{"compound": "V₂Te₃", "space_group": "R-3", "method": "DFT-r2SCAN", "remark": "doubtful: it includes the strain energy of another functional's geometry", "formation energy [eV per atom]": -0.55}
{"compound": "cubic perovskite SZO", "method": "WC", "remark": "doubtful: it includes the strain energy of another functional's geometry", "formation energy [eV per atom]": -3.48, "observed": "SrZrO3 (Pnma): formation enthalpy = -1767.3 kJ/mol, or -3.6634 eV/atom (298 K)"}
{"compound": "HfNbCSi", "space_group": "R3m", "method": "optB88-vdW", "formation energy [eV per atom]": -0.59}
{"compound": "MgZnO2", "space_group": "I-42d", "method": "SevenNet-l3i5 (machine-learned potential)", "formation energy [eV per atom]": -2.02}
{"compound": "RbBa₂V₃O₁₀", "space_group": "P4/mmm", "method": "PBE+U", "formation energy [eV per atom]": -2.63}
{"compound": "LiCr2IO6", "space_group": "P-31m", "method": "PBE+U", "formation energy [eV per atom]": -1.64}
{"compound": "TiPdZn₂", "space_group": "Fm-3m", "method": "MACE-MPA-0 (machine-learned potential)", "formation energy [eV per atom]": -0.38}
{"compound": "cobalt aluminide (CoAl)", "space_group": "R-3m", "method": "WC", "remark": "doubtful: it includes the strain energy of another functional's geometry", "formation energy [eV per atom]": -0.23, "observed": "CoAl (ξ): formation enthalpy = -110 kJ/mol"}
{"compound": "InGaO₃", "space_group": "R3c", "method": "DFT-PBE", "remark": "doubtful: it includes the strain energy of another functional's geometry", "formation energy [eV per atom]": -1.65}
{"compound": "Pt₂Al₃", "space_group": "P-3m1", "method": "AM05", "formation energy [eV per atom]": -0.97, "observed": "formation enthalpy = -475 kJ/mol, or -0.9846 eV/atom (quoted from the de Boer and Pretorius compilations)"}
{"compound": "ordered In₀.₇₅Ga₀.₂₅P", "space_group": "P-43m", "method": "PBE+D3", "formation energy [eV per atom]": -0.28}
{"compound": "ReSSe", "space_group": "R3m", "method": "RPBE", "remark": "doubtful: it includes the strain energy of another functional's geometry", "formation energy [eV per atom]": -0.05}
{"compound": "Cr2Al3Si", "space_group": "Fd-3m", "method": "DFT-PBE", "formation energy [eV per atom]": -0.13}
{"compound": "SnGeTe2", "space_group": "P4/mmm", "method": "DFT-PBE", "formation energy [eV per atom]": -0.16}
{"compound": "Ag2NiSn", "space_group": "F-43m", "method": "rSCAN", "remark": "doubtful: it includes the strain energy of another functional's geometry", "formation energy [eV per atom]": 0.11}
{"compound": "PrCo₉P₅", "space_group": "P6₃/mmc", "method": "DFT-PBE", "formation energy [eV per atom]": -0.68}
{"compound": "cubic perovskite LaCuO₃", "system": "initial symmetry P4/mmm", "method": "DFT-PBEsol", "formation energy [eV per atom]": -2.03}
{"compound": "KRbPt₂O₃", "space_group": "R-3m", "method": "RPBE", "remark": "doubtful: it includes the strain energy of another functional's geometry", "formation energy [eV per atom]": -0.27}
{"compound": "PbRu₂SnO₆", "space_group": "P4/mmm", "method": "DFT-PBE", "formation energy [eV per atom]": -0.86}
{"compound": "Au₃Ag₃Ga₂", "space_group": "P-6m2", "method": "DFT-PBEsol", "formation energy [eV per atom]": -0.09}
{"compound": "MnNi3C3", "space_group": "Pnma", "method": "DFT-PBE", "formation energy [eV per atom]": 0.44}
{"compound": "RuCoB2", "space_group": "I-4m2", "method": "AM05", "remark": "doubtful: it includes the strain energy of another functional's geometry", "formation energy [eV per atom]": -0.33}
{"compound": "ordered Al₁.₅Ga₁.₅N₂Sb", "space_group": "Amm2", "method": "PBE+D3(BJ)", "formation energy [eV per atom]": -0.22}
{"compound": "A15 V₃Pb", "method": "DFT-PBEsol", "remark": "doubtful: it includes the strain energy of another functional's geometry", "formation energy [eV per atom]": 0.34}
{"compound": "LaTaO4", "space_group": "P-4m2", "method": "DFT-PBE", "remark": "doubtful: it includes the strain energy of another functional's geometry", "formation energy [eV per atom]": -2.84}
{"compound": "ScRuGe2", "space_group": "Fm-3m", "method": "DFT-PBEsol", "formation energy [eV per atom]": -0.47}
{"compound": "Ta₄NbMo₃C₄", "space_group": "Pm", "method": "DFT (LDA)", "remark": "doubtful: it includes the strain energy of another functional's geometry", "formation energy [eV per atom]": -0.45}
{"compound": "GeZrO₄", "space_group": "Cmmm", "method": "SevenNet-l3i5 (machine-learned potential)", "formation energy [eV per atom]": -2.38}
{"compound": "ordered Si₂.₅Ge₁.₅C", "space_group": "I-4m2", "method": "DFT-PBEsol", "formation energy [eV per atom]": 0.24}
{"compound": "ZnSnO₂", "space_group": "P4/nmm", "method": "PBEsol+D3(BJ)", "remark": "doubtful: it includes the strain energy of another functional's geometry", "formation energy [eV per atom]": -1.27}
{"compound": "Zr8O13", "space_group": "R-3", "method": "AM05", "remark": "doubtful: it includes the strain energy of another functional's geometry", "formation energy [eV per atom]": -3.08}
{"compound": "CeZr3", "space_group": "Pm-3m", "method": "revPBE", "formation energy [eV per atom]": 0.12}